Compound  Symmetry  System  Theory  Remark  E_f [eV/atom]  experiment
CsCl-type AgLi  -  -  SevenNet-0 (machine-learned potential)  -  -0.22  -
V3Ta3AsP5  Cm  -  PBEsol  -  -0.88  -
Ge6SnSi  Pm  -  PBE  doubtful: it includes the strain energy of another functional's geometry  0.07  -
Zn4SO3  P3m1  -  PBEsol  -  -1.21  -
HfNbO4  P21/c  -  BLYP  doubtful: it includes the strain energy of another functional's geometry  -3.13  -
TiGeSi  C2/c  -  PBE  -  -0.47  -
In2Au  Fm-3m  -  PBE+D3(BJ)  doubtful: it includes the strain energy of another functional's geometry  -0.22  formation enthalpy -18 kcal/mol (298.15 K)
low quartz (SiO2)  -  -  PBEsol  -  -2.88  formation enthalpy -910.9 kJ/mol (298 K, Kubaschewski thermochemical tables)
tetragonal FeTe  P4/nmm  -  rev-vdW-DF2  -  -0.04  -
SiGe3O8  P3m1  -  PBE  doubtful: it includes the strain energy of another functional's geometry  -1.67  -
Sn4Au2Ag2La3  Imm2  -  PBEsol  -  -0.71  -
Ge2SbAuTe5  P3m1  -  PBEsol  -  -0.07  -
Sn2Si5C5  Cm  -  LDA  doubtful: it includes the strain energy of another functional's geometry  0.73  -
SnSi2CGe2  Cm  -  PBEsol  -  0.34  -
Nb2TaHfN4  P3m1  -  PET-MAD-S 1.6 (machine-learned potential)  -  -1.48  -
TaBa2LaO6  C2/m  -  PBEsol  -  -3.17  -
MgCd5O6  C2  -  PBEsol  -  -1.29  -
AlYO3  R-3c  -  r2SCAN  doubtful: it includes the strain energy of another functional's geometry  -3.67  AlYO3 (perovskite, Pnma): formation enthalpy -1813.4 kJ/mol (298 K)
Na3BP2  P2_1/c  -  PBE  -  -0.35  -
Nb4S3Se4Te  Cm  -  MACE-MPA-0 (machine-learned potential)  doubtful: it includes the strain energy of another functional's geometry  -0.87  -
Cu2NiSn  Cmcm  -  PBE  -  -0.06  Cu2NiSn (alloy, Fm-3m): formation enthalpy -56.39 kJ/mol (298 K, tin solution drop calorimetry)
AlInScN3  P2_1/m  -  MACE-MPA-0+D3(BJ) (machine-learned potential)  -  -1.05  -
CrSi2-type NbGe2  -  -  PBE+rVV10L  doubtful: it includes the strain energy of another functional's geometry  -0.40  formation enthalpy -87.1 kJ/mol (hexagonal, 298 K, derived from disproportionation temperature and thermodynamic data)
Sb4S3SeTe2  Pm  2D sheet, 1-layer slab  PBE+D3(BJ)  -  -0.17  -
WZrN2O2  Pc  -  LDA  doubtful: it includes the strain energy of another functional's geometry  -2.12  -
Cu2In2STe3  C2  -  PET-MAD-S 1.6 (machine-learned potential)  -  -0.42  -
Cd4Hg4TeS3Se4  R3m  -  PBE+D3  doubtful: it includes the strain energy of another functional's geometry  -0.37  -
Ga2TeSe  Cm  -  optB86b-vdW  doubtful: it includes the strain energy of another functional's geometry  -0.43  -
InS  P63/mmc  -  r2SCAN+D4  doubtful: it includes the strain energy of another functional's geometry  -0.74  InS (Pnnm): formation enthalpy -138.1 kJ/mol (298.15 K)
ZnMgGe2O6  R3  -  PBE  doubtful: it includes the strain energy of another functional's geometry  -1.82  -
CoAgAl4  R-3m  -  r2SCAN  doubtful: it includes the strain energy of another functional's geometry  -0.13  -
rhombohedral AlBiO3  -  -  LDA  doubtful: it includes the strain energy of another functional's geometry  -2.41  -